First-principles data

PbSi$_{3}$ [C2/m]
functional: HSE
volume: 24.2 Å³ per atom

NaPbSb [F$\bar{4}$3m]
functional: WC
volume: 33.8 Å³ per atom

TiMo$_{7}$ [P4/mmm]
functional: r2SCAN+rVV10
volume: 15.5 Å³ per atom

Mg$_{3}$Pt$_{2}$AuGa$_{3}$ [P$\bar{6}$2m]
functional: PET-MAD-S 1.6 (machine-learned potential)
remark: doubtful: it relaxed to a cell whose proportions differ from the given one's by over 8%
volume: 17.4 Å³ per atom

trirutile-type MgBi$_{2}$O$_{6}$
functional: GGA-PBEsol
volume: 12.8 Å³ per atom

LaAlTa$_{2}$O$_{8}$ [Imm2]
functional: r²SCAN
volume: 13.2 Å³ per atom

CdI2-type NiO$_{2}$, uniaxial [1$\bar{1}$00] strain of -0.75%
functional: PET-MAD-S 1.6+D3(BJ) (machine-learned potential)
volume: 9.9 Å³ per atom

NaAlSe$_{2}$ [C2/c]
functional: HSE
volume: 25.6 Å³ per atom

AuIn$_{3}$As$_{2}$Te$_{2}$ [P$\bar{4}$m2], under 6 GPa
functional: OFR2
volume: 27.7 Å³ per atom

LiYAuIn [F$\bar{4}$3m]
functional: MACE-MPA-0 (machine-learned potential)
volume: 20.3 Å³ per atom

PtGeSi [F-43m]
functional: SCAN
volume: 16.5 Å³ per atom

BiSb3S4Te2 [Cm]
functional: HSE06+D3(BJ)
volume: 25.7 Å³ per atom

Ba$_{2}$Sr$_{3}$Pd [Immm], (001)-plane biaxial strain: -2.4%
functional: PET-OMAD-S (machine-learned potential)
volume: 45.7 Å³ per atom

Ta$_{2}$TiCN$_{2}$ [Ama2]
functional: HISS+SOC
volume: 11.1 Å³ per atom

Cs$_{4}$BeSb$_{2}$ [R$\bar{3}$m]
functional: MACE-MPA-0 (machine-learned potential)
volume: 49.5 Å³ per atom

α-cristobalite-like CO$_{2}$
functional: PET-OMAD-S (machine-learned potential)
volume: 7.5 Å³ per atom
experiment: CO2 (Pa-3): volume = 14.82 Å³/atom (150 K, diffraction)